DFT results

formula & symmetry & case & method & calculated E$_{g}$ [eV] & expt. \\
\hline
B2 CoAl & Pm-3m & +1.5% shear strain between [001] and [110] & MS-B86bl & 0.00 & unstrained CoAl (Pm-3m): band gap = 0 eV (metallic, no gap) \\
CaMoO$_{4}$ & #125 & - & DD-r²SCANH & 5.47 & CaMoO4 (I41/a): band gap = 4.76 eV (single crystal, optical absorption edge) \\
W3MoS4Te4 & P3m1 & - & vdW-DF3-opt1 & 0.00 & - \\
HfZr$_{2}$VN$_{2}$ & #38 & - & GGA-PBEsol & 0.00 & - \\
B2 CoFe & - & -1.2% biaxial strain parallel to (110) & HSE06 hybrid DFT & 0.00 & unstrained CoFe (phase not stated): band gap = 0 eV (metallic, no gap) \\
ThCr2Si2-type BaNi$_{2}$As$_{2}$ & - & - & HISS & 0.00 & band gap = 0 eV (metallic, no gap) \\
LaY$_{3}$ & #187 & - & HSEsol & 0.00 & - \\
SnGe3 & R-3m & - & r2SCAN meta-GGA & 0.00 & - \\